Compound  Symmetry  Case  Method  Result  experiment
Ga4PAs3  Amm2, orthorhombic  substitutional Te on the As site (TeAs) (site 1 of 2), under -1.5% of biaxial strain in the (001) plane, 1 in 12  DFT (PBEsol)  calculated widest gap near the Fermi level 0.652 eV; calculated gap between filled and empty levels 0.000 eV  Ga4PAs3 (alloy, F-43m): band gap 1.72 eV (film, photoluminescence)
LiF2H  R-3m, rhombohedral  neutral H-site vacancy (VH), under -2% of biaxial strain in the (0001) plane (on the ordered crystal's own axes), 32-atom cell  PBE0@PBE  calculated widest gap near the Fermi level 6.588 eV; calculated gap between filled and empty levels 4.500 eV; net spin moment of the cell 1 μB; largest spin moment on one atom 0.363 μB  -